Computed values

Nb-site Y in δ′-niobium nitride (space group P6_3/mmc) (1 in 18) was studied in r²SCAN, where its a equals 2.994 Å, its cell length c equals 5.571 Å, its average bond length at the dopant site (6 nearest neighbors) equals 2.316 Å and its ΔV_atom/V_atom equals 1.475 %.
Ho-site Lu in Ho2CN2O2 (space group P-3m1) (1 in 8) was studied in HSE, where its total magnetization of the cell equals 28 Bohr magnetons and its max. atomic spin moment m_s equals 3.939 Bohr magnetons.
Within HISS+SOC, Fe2P-type Pt2Ge (space group P-62m) is found to have a density of states within about 0.4 eV of the Fermi energy of 0.173 states/eV per atom.
Within r2SCAN+D3(BJ), Se-site S (site 1 of 2) in 3R-niobium diselenide (1 in 32) (remark: doubtful: the cells may differ in a second way, such as a distortion that only some of them made, so their differences needn't come from the stated change) is found to have an energy of substitution of -0.58 eV.
As-site Ga (site 3 of 4) in AsS2 (space group P2_1) (1 in 8) was studied in DD-PBE0, where its calculated widest band gap in the vicinity of the Fermi level equals 2.221 eV and its calculated energy of the lowest unoccupied state relative to the highest occupied state equals 2.221 eV.
Within r2SCAN+rVV10, Pd-site In in AgPdSrGe2 (space group I-4m2) (1 in 5) is found to have a density of states within about 0.4 eV of the Fermi energy of 0.375 states/eV per atom.
Within r²SCAN, Al-site Si (4-fold site) in Al4PtRu (space group R-3m) (1 in 16) is found to have an a of 4.118 Å, a cell length c of 20.50 Å, an average bond length at the dopant site (4 nearest neighbors) of 2.453 Å and a ΔV_atom/V_atom of -0.753 %.
The (010) surface of Cd4MgSe2Te3 (space group Cm) (4.5 Å film) was studied in HSE, where its calculated energy gap equals 2.93 eV.
Within GGA-PBEsol, a (001)-cut slab of silver nickelate (AgNiO2) (about 7 Å thick (on the ordered crystal's own axes), with Au for the outermost Ag) is found to have a magnetic moment of 0.25 μB per atom.
Within GGA-PBEsol, Mg-site Ni in magnesium silicide (Mg2Si) (space group Fm-3m) (1 in 16) is found to have an a of 6.257 Å, an average bond length at the dopant site (4 nearest neighbors) of 2.541 Å and a ΔV_atom/V_atom of -3.231 %.
Within r²SCAN, a neutral Mg-on-Ba antisite defect (13-fold site) in InMgBa4 (space group P4/mmm) (24-atom cell) is found to have an average outward displacement of the defect's nearest neighbors of -0.231 Å and a largest atomic shift in the host crystal of 0.554 Å.
WMoTa4O12 (space group C2/m) was studied in HSEsol, where its magnetic moment equals 0.22 μB per atom.
Within r²SCAN, the (110) surface of VNb3 (space group Fm-3m) (4.5 Å film) is found to have a mean nearest-neighbour (NN) spacing of 2.585 Å, a z_max − z_min of the slab's atomic positions of 2.217 Å and a min. internuclear distance of 2.546 Å.
Mo-site Zn (6-fold site) in Mo3B2 (space group P4/mbm) (1 in 18) was studied in HSE, where its energy of substitution equals 2.16 eV.
Within r²SCAN, the (0001) surface of MnPt3 (space group P63/mmc) (9.0 Å film) is found to have an electron work function of 5.22 eV.
Within r2SCAN+SOC, the (11-20) surface of In2Ga2PSb3 (space group R-3m) (7.9 Å film) is found to have a calculated energy gap of 0.00 eV.
Within GGA-PBEsol, Hf4CoAg (space group P4/mmm) is found to have a density of states within about 0.4 eV of the Fermi energy of 0.744 states/eV per atom, a max. atomic spin moment m_s of 0.000 Bohr magnetons and a spin polarization near the Fermi level of -5.81 %.
Pt3PdGe2 (space group Pmc2_1) was studied in EV93, where its density of states within about 0.4 eV of the Fermi energy equals 0.199 states/eV per atom.
TaSrNO2 (space group I4cm) was studied in GGA-PBEsol, where its stiffness matrix element C33 equals 217.3 GPa, its stiffness matrix element C44 equals 109.6 GPa, its highest Γ-point phonon frequency of the simulation cell equals 914.6 1/cm, its Voigt-Reuss-Hill Poisson ratio ν_VRH equals 0.224, its longitudinal wave velocity of the polycrystalline aggregate equals 6.056 km/s and its transverse wave speed c_T in a polycrystalline solid equals 3.613 km/s.
Within LDA, TlZnCsF4 (space group Fmm2) is found to have a directionally averaged hole effective mass (harmonic mean) of 1.354 m_0.
Within LDA, the (110) surface of In5AgMg4 (space group P4/mmm) (4.5 Å film) (remark: doubtful) is found to have a density of states within about 0.2 eV of the Fermi energy of 0.475 states/eV per atom.
Within rev-vdW-DF2, O-site P in Sr3SiO (space group Pnma) (1 in 8) is found to have a calculated widest band gap in the vicinity of the Fermi level of 0.380 eV and a calculated energy of the lowest unoccupied state relative to the highest occupied state of 0.000 eV. In the lab, undoped Sr3SiO (Pnma) shows a band gap of 0.84 eV (powder, diffuse reflectance).
TaHfS2Se2 (space group P2/m) was studied in r2SCAN+D3(BJ), where its volume per atom equals 22.0 Å³/atom.
S-site Sb (5-fold site) in AgLaBaS3 (space group Cmcm) (1 in 18) was studied in GGA-PBEsol, where its calculated energy of the lowest unoccupied state relative to the highest occupied state equals 0.000 eV.
The (001) surface of Ir2V (space group I4_1/amd) (17.3 Å film) was studied in r2SCAN+D3(BJ)-ATM, where its magnetic moment equals 0.17 μB per atom.
Within HISS, Ta2V (space group P4/mmm) is found to have a calculated energy gap of 0.00 eV.
Within GGA-PBEsol, the (11-20) surface of CuRu (space group P-6m2) (5.2 Å film) is found to have a specific surface energy of 2.48 J/m^2.
Hf-site Sc (next to 6 Au and 4 Rh) in Au3RhHf2 (space group P4mm) (1 in 8) was studied in GGA-PBEsol, where its density of states within about 0.4 eV of the Fermi energy equals 0.445 states/eV per atom.
Within HISS, the (110) surface of potassium hydrogen selenite (KHSeO3) (space group P-1) (10.0 Å film) is found to have a CBM depth below vacuum of 1.54 eV.
Te-site Se (next to 2 Cd and 2 Hg) in HgCd4S3Te2 (space group Cm) (1 in 6) was studied in optB86b-vdW (remark: doubtful: it includes the strain energy of another functional's geometry), where its energy of substitution equals -0.32 eV.
The (101) surface of SnNi2Hf2 (space group P4_2/mnm) (9.7 Å film) was studied in r²SCAN, where its specific surface energy equals 1.81 J/m^2.
Mn-site Re in L21 GaMnCo2 (25% Re) was studied in HSE, where its density of states within about 0.4 eV of the Fermi energy equals 0.378 states/eV per atom, its spin polarization near the Fermi level equals -56.44 %, its total magnetization of the cell equals 26.14 Bohr magnetons and its max. atomic spin moment m_s equals 4.031 Bohr magnetons.